Lattice constant a: calculated and measured

UGeS (P4/nmm). Calculations give 3.76 Å with GGA-PBEsol. Measurements give 3.82 Å (tetragonal) and 3.811 Å (tetragonal).

Cr3Os (Pm-3n). Calculations give 4.64 Å with GGA-PBE and 4.603 Å with r²SCAN. Measurements give 4.699 Å (A15).

Rb2CoF6 (Fm-3m). Calculations give 8.485 Å with r²SCAN. In the lab it is 8.46 Å (diffraction).

NaSr3TaO6 (R-3c). Calculations give 9.789 Å with r²SCAN. In the lab it is 9.787 Å (single crystal, single-crystal X-ray diffraction).